First-principles data

Formula & Space group & Case & experiment & Method & Remark & Calculated VBM–CBM gap [eV] \\
\hline
Ga2SSe2 & Immm, #71 & - & - & HSE06 & - & 0.00 \\
Sr2TeSe2 & I4/mmm, #139 & P = 2 GPa & - & M08-HX & - & 3.90 \\
double perovskite Sr2AlTaO6 & Fm-3m & +1.5% biaxial strain in the (110) plane & - & HSE06 & - & 4.65 \\
NbTa3Zr2N2 & P4mm, #99 & - & - & sX-LDA & - & 0.00 \\
AlPt & R-3m, #166 & - & AlPt (cubic chiral B20 (FeSi type), P213): band gap = 0 eV (metallic, no gap) & r2SCAN-L & - & 0.00 \\
In3Nb2Sc & Cmmm, #65 & - & - & PBEsol+DMFT & - & 0.00 \\
rock-salt InAs & Fm-3m & at 2 GPa & InAs (F-43m) at ambient pressure: band gap = 0.35 eV (300 K) & HSE06 & - & 0.00 \\
Mn2HfSr3O9 & P-3m1, #164 & - & - & HSE06 & - & 3.14 \\
B5P2AsSb2 & R3m, #160 & - & - & HSE06 & - & 0.75 \\
CdAu2GeSe2Te2 & Fmm2, #42 & cell parameters taken from Ag2CdGeSe2Te2 & - & PBEsol & - & 0.00 \\
Cr2SrKRbO8 & R3m, #160 & biaxially strained by +4.5% in the (0001) plane, cell otherwise fixed & - & DD-PBE0 & - & 6.31 \\
FeNb4Ta3 & P4/mmm, #123 & NM calculation & - & r2SCAN & - & 0.00 \\
Xe & Im-3m, #229 & P = 1.5 GPa & Xe (Fm-3m) at ambient pressure: band gap = 9.28 eV (experimental value quoted from Haensel et al.) & DSH & - & 9.62 \\
GaAgLa & P6_3/mmc, #194 & - & - & HSE06 & - & 0.00 \\
AlB2N3 & P63/m & - & - & r2SCAN+SOC & - & 3.39 \\
In3Pd4Co & P2/m, #10 & ε_biax = +1.6% in the (001) plane & - & HSE12 & - & 0.00 \\
Fe2B & I4/mcm & at 3 GPa & Fe2B (I4/mcm) at ambient pressure: band gap = 0 eV (a metal, no gap) & PBEsol & - & 0.00 \\
SnGeS3 & - & nanosheet, under an in-plane biaxial strain of +3% & - & HSE06@PBE & - & 2.78 \\
FeSbO4 & I4_1md, #109 & - & - & HSE06 & doubtful: a missing or small moment may come from starting with too little spin, or none & 1.97 \\
SrZrIrAl & F-43m & - & - & rSCAN & - & 0.80 \\
Tl2GaFe3 & P4/mmm, #123 & - & - & HSE06 & - & 0.00 \\
Mn2Hg2S3Te & Pmmm & - & - & HSE06 & not the ground state & 0.00 \\
NbTi2Te4 & C2/m, #12 & biaxially strained by +2.25% in the (001) plane, cell otherwise fixed & - & PBEsol & - & 0.00 \\
Ga2MgSiN4 & Pmm2, #25 & - & - & HSE12 & - & 3.28 \\